Calculated properties

beta-BaZn2As2 (I4/mmm)
functional: GGA-PBEsol
formation energy: -0.7 eV/atom

cubic CuSnBi (F-43m)
functional: LDA
formation energy: 0.1 eV/atom

tetragonal silicon(IV) oxide (I-42d)
functional: r²SCAN
mean atomic volume: 15 A^3/atom
experiment: SiO2 (P3121): volume = 12.62 Å³/atom (diffraction)

Zn6HfO8 (Fm-3m)
functional: B1WC
theoretical VBM–CBM gap: 2.6 eV

trigonal In2AlP2As (P-3m1)
functional: SG4
D(E) averaged from about 0.2 eV below to about 0.2 eV above E_F: 0.422 states/eV per atom

cubic ZrPdCuSn (F-43m)
functional: r2SCAN+SOC
D(E) averaged from about 0.2 eV below to about 0.2 eV above E_F: 0.338 states/eV per atom
Fermi velocity averaged over the Fermi surface: 6.756 10⁵ m/s

MgMoRh2 (Cmmm)
functional: SOGGA
D(E) averaged from about 0.4 eV below to about 0.4 eV above E_F: 0.651 states/eV per atom

tetragonal KTiF2Cl2 (P4/mmm)
functional: PBEsol+U
D(E) averaged from about 0.2 eV below to about 0.2 eV above E_F: 0.415 states/eV per atom
DOS spin polarization near E_F: 99.91 %
maximum local spin moment: 0.918 Bohr magnetons

hexagonal close-packed titanium
functional: LDA
mean atomic volume: 16 A^3/atom
experiment: volume = 17.66 Å³/atom (diffraction)

tetragonal dilithium oxide (P4_2/mnm), -1.5% [100] uniaxial strain
functional: GGA-PBEsol
lowest zone-center optical phonon frequency (negative if imaginary): 149.2 cm⁻¹
average κ_L at room temperature: 18.28 W m⁻¹ K⁻¹
lattice thermal conductivity perpendicular to the c axis at room temperature: 14.75 W m⁻¹ K⁻¹
c-axis lattice thermal conductivity at room temperature: 25.32 W m⁻¹ K⁻¹
κ_l,avg (300 K, no isotope scattering): 18.83 W m⁻¹ K⁻¹

orthorhombic Ca2FeO3 (Immm), with the lattice vectors of Sr2FeO3
functional: HSE
remark: doubtful
lowest zone-center optical phonon frequency (negative if imaginary): -122.9 cm⁻¹

tetragonal Ba2Ag2SeTeCl2 (P4mm)
functional: r²SCAN
remark: without LO-TO splitting
top zone-centre optical mode: 218 cm⁻¹

Al3NPAs (P3m1), at 4 GPa
functional: r²SCAN
remark: without LO-TO splitting
top zone-centre optical mode: 713 cm⁻¹

cubic Y6AlGaC2 (Fm-3m)
functional: GGA-PBEsol
VRH shear modulus G: 66.37 GPa
Hill Young's modulus E_H: 157.4 GPa
C11: 183.2 GPa
C12: 33.55 GPa
C44: 61.26 GPa
highest phonon frequency at q = 0 for the cell used in the calculation: 504.8 cm⁻¹

Pb2Sb2STe4 (R3m)
functional: HSE
theoretical minimum direct energy gap: 0.427 eV

Ca2Zn2GeSn (P-6m2)
functional: HSE
remark: without LO-TO splitting
top zone-centre optical mode: 230 cm⁻¹

hexagonal NbRu3 (P6_3/mmc)
functional: HSEsol+SOC
mean atomic volume: 14 A^3/atom

orthorhombic HfSnO4 (Cmmm), pressure: 9 GPa
functional: r²SCAN
lowest zone-center optical phonon frequency (negative if imaginary): 87.68 cm⁻¹
average κ_L at room temperature: 36.35 W m⁻¹ K⁻¹
κ_l,avg (300 K, no isotope scattering): 37.08 W m⁻¹ K⁻¹

InAl2B2N5 (Imm2), -3% uniaxial strain along [001]
functional: HSE
theoretical VBM–CBM gap: 3.6 eV

orthorhombic disilver telluride (Cmcm)
functional: GGA-PBEsol
bulk modulus B_0: 31 GPa
experiment: Ag2Te (monoclinic beta-Ag2Te, P21/c): bulk modulus = 66.48 GPa (powder, 300 K, high-pressure XRD)

trigonal Ga2Al2N3As (P3m1)
functional: HSE
lowest zone-center optical phonon frequency (negative if imaginary): 60.91 cm⁻¹

TiRuAl2 (Fm-3m), on the lattice of TiAgAl2
functional: GGA-PBEsol
magnetic moment: 0.1 μB per atom

rhombohedral Mg3HgSe2Te2 (R3m)
functional: LDA+U
mean atomic volume: 29 A^3/atom

Fe6Ni3SiGe2 (Imm2)
functional: r²SCAN
magnetic moment: 1.4 μB per atom